With GW (G₀W₀@PBEsol), we obtain for Al<sub>2</sub>Te<sub>2</sub>BrI (P1, No. 1) a calculated electronic band gap of 3.05 eV.
With DFT-LDA, we obtain for Li<sub>3</sub>PTe<sub>4</sub> (P-43m, No. 215) a calculated electronic band gap of 0.63 eV.
Calculations on Ta<sub>5</sub>Cr (P4/mmm, No. 123) with r2SCAN+rVV10 yield a calculated electronic band gap of 0.00 eV.
With DFT (PBEsol), we obtain for PbGe<sub>3</sub>Si<sub>6</sub> (Imm2, No. 44) a calculated electronic band gap of 0.00 eV.
With hybrid DFT (HSE06), we obtain for ZrPtO<sub>4</sub> (I4<sub>1</sub>md, No. 109) (using the TiPtO<sub>4</sub> cell parameters) a calculated electronic band gap of 3.17 eV.
With hybrid DFT (HSE06), we obtain for SrY2Al9 (R-3m) (on the lattice of LaY2Al9) a calculated electronic band gap of 0.00 eV.
Calculations on Al<sub>3</sub>InNP<sub>2</sub>As (Pm, No. 6) with hybrid DFT (HSE06) yield a calculated electronic band gap of 0.00 eV.
Calculations on Ag<sub>2</sub>Zn<sub>4</sub>AlSi (P-6m2, No. 187) with hybrid DFT (HSE06) yield a calculated electronic band gap of 0.00 eV.
With MS-B86bl, we obtain for Ba<sub>4</sub>Ga<sub>3</sub>Si<sub>5</sub> (P3m1, No. 156) a calculated electronic band gap of 0.00 eV.
With hybrid DFT (HSE06), we obtain for Ge2SiN4 (Imma) (-2.25% biaxial strain in the (001) plane) a calculated electronic band gap of 3.59 eV.
Calculations on La<sub>4</sub>NiAl<sub>3</sub> (Pmm2, No. 25) with AM05 yield a calculated electronic band gap of 0.00 eV.
Calculations on BaSeO3 (P21/m) with vdW-DF2 yield a calculated electronic band gap of 3.55 eV.
Calculations on ordered Mg<sub>0.5</sub>Zn<sub>0.5</sub>O (I4<sub>1</sub>/amd, No. 141) (uniaxially strained by -0.8% along [001]) with HSE12s yield a calculated electronic band gap of 4.24 eV. Measurements on Mg0.5Zn0.5O (alloy) find a band gap of 4.5 eV (film, metastable solid solution).
With GW (G₀W₀@r2SCAN), we obtain for Ag<sub>2</sub>CdGeTe<sub>2</sub>Se<sub>2</sub> (C2, No. 5) a calculated electronic band gap of 0.61 eV.
Calculations on CrRh<sub>4</sub>CuGa<sub>2</sub> (P4/mmm, No. 123) (at p = 10 GPa) with hybrid DFT (HSE06) yield a calculated electronic band gap of 0.00 eV.
With HISS+SOC, we obtain for Cu<sub>2</sub>HgTiSSe<sub>3</sub> (Cm, No. 8) (sheared by +4.5% between the [001] and [010] axes) a calculated electronic band gap of 1.40 eV.
With HSEsol, we obtain for PtAu (P4/nmm, No. 129) (2/2 SL) a calculated electronic band gap of 0.00 eV. When Au0.5Pt0.5 (alloy) is measured, the band gap is 0 eV (metallic, no gap).
Calculations on yttrium(III) selenide (Y<sub>2</sub>Se<sub>3</sub>) (C2/m, No. 12) (+1.5% (001) biaxial strain) with hybrid DFT (HSE06) yield a calculated electronic band gap of 2.04 eV.
With hybrid DFT (HSE06), we obtain for Hf<sub>2</sub>Pt<sub>2</sub>ZnHg (C2/m, No. 12) (+1.6% biaxial strain parallel to (001), zero out-of-plane strain) a calculated electronic band gap of 0.00 eV.
With hybrid DFT (HSE06), we obtain for TaSnPtS<sub>6</sub> (Cm, No. 8) a calculated electronic band gap of 0.00 eV.
Calculations on LuInS<sub>2</sub> (P6<sub>3</sub>/mmc, No. 194) (using the ScInS<sub>2</sub> cell parameters) with mBJ yield a calculated electronic band gap of 1.07 eV.
With DFT (r2SCAN), we obtain for Pt9MgAl2 (P-3m1) (on the lattice of Pt9Al2Ga) a calculated electronic band gap of 0.00 eV.
With HSE12, we obtain for TiP-type zirconium monoarsenide (sheared by +5.4% between the [11-20] and [0001] axes) a calculated electronic band gap of 0.00 eV. In the lab, unstrained ZrAs (P63/mmc) shows a band gap of 0 eV (metallic, no gap).
Calculations on YRu<sub>2</sub>P<sub>2</sub> (I4/mmm, No. 139) with optB88-vdW yield a calculated electronic band gap of 0.00 eV.
Calculations on ZnN<sub>6</sub> (P2<sub>1</sub>/c, No. 14) (+1% (001) biaxial strain) with HSE06+D3(BJ) yield a calculated electronic band gap of 4.94 eV.
Calculations on LiYAuIn (F-43m) with SCAN yield a calculated electronic band gap of 0.25 eV.
With r2SCAN+D3(BJ), we obtain for Ba<sub>3</sub>SrNb<sub>2</sub>O<sub>9</sub> (P-3m1, No. 164) a calculated electronic band gap of 3.46 eV.
Calculations on VWRhNi (Pmmm, No. 47) (using the VWRhPt cell parameters) with HSE12 yield a calculated electronic band gap of 0.00 eV.
Calculations on BaCaPBr (R-3m, No. 166) with hybrid DFT (HSE06) yield a calculated electronic band gap of 2.89 eV.
With DFT (PBEsol), we obtain for Hf<sub>2</sub>ZrTaN<sub>4</sub> (Pmm2, No. 25) a calculated electronic band gap of 0.00 eV.
With DFT-LDA, we obtain for V3CN2 (Ima2) a calculated electronic band gap of 0.00 eV.
With PBE0, we obtain for CdI2-type hafnium diselenide a calculated electronic band gap of 1.99 eV. In the lab, HfSe2 (P-3m1) shows a band gap of 1.1 eV.